HSE06 predicts that TiGe (F-43m) (with the lattice vectors of SnGe) has a calculated smallest direct gap of 0.897 eV.
Measurements on InP (F-43m) find a band gap of 1.35 eV (cubic (-43m)). GW (G0W0@PBE) predicts that indium monophosphide has a calculated smallest direct gap of 1.100 eV.
GW (G0W0@PBE) gives disodium hexafluorotitanate (P-3m1) a calculated smallest direct gap of 8.845 eV.
HSE06 gives SnPbY2O6 (R32) a calculated smallest direct gap of 2.271 eV.
PBE gives AlInScN3 (Imm2) (-0.5% axial strain in the [001] direction) a calculated smallest direct gap of 1.850 eV.
r2SCAN predicts that SnPbSTe (R3m) has a calculated smallest direct gap of 0.459 eV.
PBE predicts that GeSi9 (R3m) has a calculated smallest direct gap of 1.333 eV.
Experiment gives unstrained KTaO3 (Pm-3m) a smallest direct gap of 4.15 eV (295 K, spectroscopic ellipsometry). GW (G0W0@LDA) gives potassium metatantalate (Pm-3m) (ε_biax = -1.2% in the (001) plane) a calculated smallest direct gap of 4.350 eV.
LDA predicts that SnHfO4 (Cmmm) (ε_biax = -1.5% in the (001) plane) has a calculated smallest direct gap of 2.226 eV.
TPSS gives cotunnite-type strontium dihydride (Pnma) (ε_biax = -1.2% in the (001) plane) a calculated smallest direct gap of 4.183 eV.
Experiment gives MgO (Fm-3m) a band gap of 7.8 eV. PBE gives magnesium monoxide (P6_3/mmc) a calculated smallest direct gap of 2.868 eV.
HSE06@PBE gives Sb4Se3Te3 (Pmn2_1) a calculated smallest direct gap of 0.741 eV.
r²SCANh predicts that PbSrPI (R3m) has a calculated smallest direct gap of 2.245 eV.
PBE gives GeSi2O6 (C2) (+0.75% uniaxial strain along [001]) a calculated smallest direct gap of 4.737 eV.
Experiment gives unstrained GaAs (F-43m) a band gap of 1.4 eV (300 K). B3LYP gives wurtzite gallium monoarsenide (P6_3mc) (+2.4% axial strain in the [0001] direction) a calculated smallest direct gap of 1.390 eV.
vdW-DF-cx predicts that Ge3Si (P-6m2) (remark: doubtful: the gap is so narrow that the bands may be crossed or inverted) has a calculated smallest direct gap of 0.083 eV.
As measured, ZnV2O6 (C2/m) at ambient pressure has a smallest direct gap of 2.6 eV (powder, diffuse reflectance). HSE06+D3(BJ) predicts that zinc metavanadate (C2) (at 5 gigapascals) has a calculated smallest direct gap of 3.614 eV.
As measured, unstrained GaS (P63/mmc) has a smallest direct gap of 2.8 eV (298 K, approximate one-photon absorption edge). PBE0 predicts that gallium monosulfide (P-6m2) (with the lattice vectors of GaSe) has a calculated smallest direct gap of 2.389 eV.
HSE06@PBE predicts that Cd4SeTe3 (Cm) (ε_biax = +1.2% in the (100) plane) has a calculated smallest direct gap of 1.138 eV.
r²SCANh gives calcium tellurite (P2_1/m) a calculated smallest direct gap of 3.891 eV.
HSE06 predicts that an isolated sheet of germanium(II) selenide (uniaxial Δa/a0 = +0.75%, with a the shortest lattice vector) has a calculated smallest direct gap of 1.268 eV.
r2SCAN gives potassium chlorostannate (Fm-3m) (at 1 gigapascals) a calculated smallest direct gap of 2.893 eV.
vdW-DF-cx gives CdSnO2 (P4mm) a calculated smallest direct gap of 1.306 eV.
HSEsol predicts that Ga2InScO6 (R3) has a calculated smallest direct gap of 4.535 eV.